Simulation summary

Experimentally, FeBaF4 (Cmc21) has an ordered moment of 4.1 μB (for Fe, 4.2 K). According to r²SCAN, FeBaF$_4$ in Cmc2$_1$ has a maximum local magnetic moment of 3.36 μ_B, a J$_s$ of 0.00 T and an energetic preference for ferromagnetism over the lowest-lying alternative ordering of -31 meV per magnetic atom.

According to r2SCAN+U, Ti$_2$Fe$_4$O$_9$ in P1 has a maximum local magnetic moment of 3.89 μ_B, a J$_s$ of 0.00 T and an energetic preference for ferromagnetism over the lowest-lying alternative ordering of -125 meV per magnetic atom.

In experiments on FeLuO3 (Pnma), the saturation magnetisation is 0.0119 T (orthorhombically distorted perovskite). In experiments on FeLuO3 (P63cm), the ordered moment is 2.84 μB (for Fe, at 6 K, by neutron diffraction, on a bulk sol-gel sample). At the r²SCAN level, o-FeLuO$_3$ shows a maximum local magnetic moment of 3.80 μ_B, a J$_s$ of 0.00 T and an energetic preference for ferromagnetism over the lowest-lying alternative ordering of -270 meV per magnetic atom.

According to r²SCAN, Ca24RhRu5O36 in P-3 (remark: the magnetic order is undecided) has a maximum local magnetic moment of 1.24 μ_B, a J$_s$ of 0.03 T and an energetic preference for ferromagnetism over the lowest-lying alternative ordering of -6 meV per magnetic atom.

At the r2SCAN0 level, WHf$_7$O$_{16}$ in P1 (remark: the magnetic order is undecided) shows a maximum local magnetic moment of 0.93 μ_B, a J$_s$ of 0.09 T and an energetic preference for ferromagnetism over the lowest-lying alternative ordering of 0.0 meV per magnetic atom.

According to r²SCAN, Sn$_3$La$_5$Ca in Pnma has a maximum local magnetic moment of 0.46 μ_B, a J$_s$ of 0.18 T, an abs((N_↑ − N_↓)/(N_↑ + N_↓)) at E$_F$ of 89 % and an energetic preference for ferromagnetism over the lowest-lying alternative ordering of 11 meV per magnetic atom.

According to r2SCAN+rVV10, Bi$_5$MnNd$_3$ in P6$_3$/mcm (remark: 4f moments left out) has a maximum local magnetic moment of 4.16 μ_B, a J$_s$ of 0.17 T, an abs((N_↑ − N_↓)/(N_↑ + N_↓)) at E$_F$ of 30 % and an energetic preference for ferromagnetism over the lowest-lying alternative ordering of 40 meV per magnetic atom.

According to r²SCAN, ZrGd$_2$O$_5$ in Pnma (remark: the magnetic order is undecided) has a maximum local magnetic moment of 6.88 μ_B, a J$_s$ of 0.00 T and an energetic preference for ferromagnetism over the lowest-lying alternative ordering of -2 meV per magnetic atom.

At the r2SCAN+rVV10 level, AlZn$_3$Ti$_4$ in Pmmm shows a maximum local magnetic moment of 0.80 μ_B, a J$_s$ of 0.00 T, an abs((N_↑ − N_↓)/(N_↑ + N_↓)) at E$_F$ of 0.00 % and an energetic preference for ferromagnetism over the lowest-lying alternative ordering of -7 meV per magnetic atom.

According to r²SCAN, AlPt$_{12}$Cr$_3$ in P4/mmm (remark: the magnetic order is undecided) has a maximum local magnetic moment of 3.11 μ_B, a J$_s$ of 0.44 T, an abs((N_↑ − N_↓)/(N_↑ + N_↓)) at E$_F$ of 49 % and an energetic preference for ferromagnetism over the lowest-lying alternative ordering of 0.0 meV per magnetic atom.

At the r²SCAN level, Nb$_2$Ti$_5$O$_{14}$ in P4$_2$/mnm (remark: the magnetic order is undecided) shows a maximum local magnetic moment of 0.24 μ_B, a J$_s$ of 0.10 T and an energetic preference for ferromagnetism over the lowest-lying alternative ordering of 4 meV per magnetic atom.

At the r²SCAN level, SnTlTi$_6$ in Pm$\bar{3}$ shows a maximum local magnetic moment of 0.81 μ_B, a J$_s$ of 0.54 T, an abs((N_↑ − N_↓)/(N_↑ + N_↓)) at E$_F$ of 23 % and an energetic preference for ferromagnetism over the lowest-lying alternative ordering of 6 meV per magnetic atom.

At the r²SCAN level, Ni$_4$CuLa$_5$Sr$_5$O$_{20}$ in P1 (remark: the magnetic order is undecided) shows a maximum local magnetic moment of 1.02 μ_B, a J$_s$ of 0.05 T and an abs((N_↑ − N_↓)/(N_↑ + N_↓)) at E$_F$ of 100 %.

According to r²SCAN, NiCo$_2$Si$_2$ in Pmma (remark: the magnetic order is undecided) has a maximum local magnetic moment of 0.38 μ_B, a J$_s$ of 0.10 T, an abs((N_↑ − N_↓)/(N_↑ + N_↓)) at E$_F$ of 18 % and an energetic preference for ferromagnetism over the lowest-lying alternative ordering of 6 meV per magnetic atom.

At the r²SCAN level, FeYSi$_2$ in Cmcm shows a maximum local magnetic moment of 2.60 μ_B, a J$_s$ of 0.00 T, an abs((N_↑ − N_↓)/(N_↑ + N_↓)) at E$_F$ of 0.00 % and an energetic preference for ferromagnetism over the lowest-lying alternative ordering of -7 meV per magnetic atom.

At the r2SCAN+rVV10 level, Mg3Zr3N in Fd-3m (remark: the magnetic order is undecided) shows a maximum local magnetic moment of 0.11 μ_B, a J$_s$ of 0.09 T and an abs((N_↑ − N_↓)/(N_↑ + N_↓)) at E$_F$ of 17 %.